{"formula": "Zr8N5", "sg": "No. 115", "xc": "PET-OMat-S (machine-learned potential)", "heat of formation [eV/atom]": -1.4}
{"formula": "CuAu-ordered GaP0.5As0.5", "case": "+1% axial strain in the [001] direction", "xc": "PET-OMat-S+D3(BJ) (machine-learned potential)", "cell volume per atom [Å^3/atom]": 22}
{"formula": "HoCrB4", "sg": "No. 55", "xc": "PBE", "a-axis length [Å]": 5.920, "b [Å]": 11.44, "c [Å]": 3.429}
{"formula": "dicobalt carbide (Co2C)", "sg": "No. 58", "case": "+4.5% [001]/[010] shear strain", "xc": "r2SCAN", "mean NN distance [Å]": 1.867, "distance from carbon to the closest atom in its first coordination shell [Å]": 1.867, "maximum distance from C to its first-shell neighbors [Å]": 1.909}
{"formula": "cadmium(II) oxide (CdO)", "sg": "No. 136", "xc": "PBE", "cell volume per atom [Å^3/atom]": 18, "lab value": "CdO (Fm-3m): volume 12.95 Å³/atom (diffraction)"}
{"formula": "CuZnSn2O6", "sg": "R3", "case": "at 8 GPa", "xc": "PBEsol", "electronic density of states at the Fermi level N(EF) [states/eV per atom]": 0.451, "spin polarization around the Fermi energy [%]": -100, "maximum spin magnetic moment on a single atom [μB]": 0.612}
{"formula": "LaGa2", "sg": "No. 191", "case": "same cell size and shape as LaCu2", "xc": "PBEsol", "minimum optical phonon frequency ω_min at the Γ point (imaginary modes negative) [cm^-1]": 64.94}
{"formula": "Nb2CN", "sg": "No. 166", "case": "biaxially strained by -1.5% in the (10-10) plane", "xc": "PBEsol", "near-Fermi-level density of states (DOS, window half-width ≈ 0.2 eV) [states/eV per atom]": 0.318, "Fermi velocity averaged over the Fermi surface [10⁵ m/s]": 7.314, "elastic strain energy [meV per atom]": 9.501, "average in-plane normal stress (+ tensile, − compressive) [GPa]": -9.370}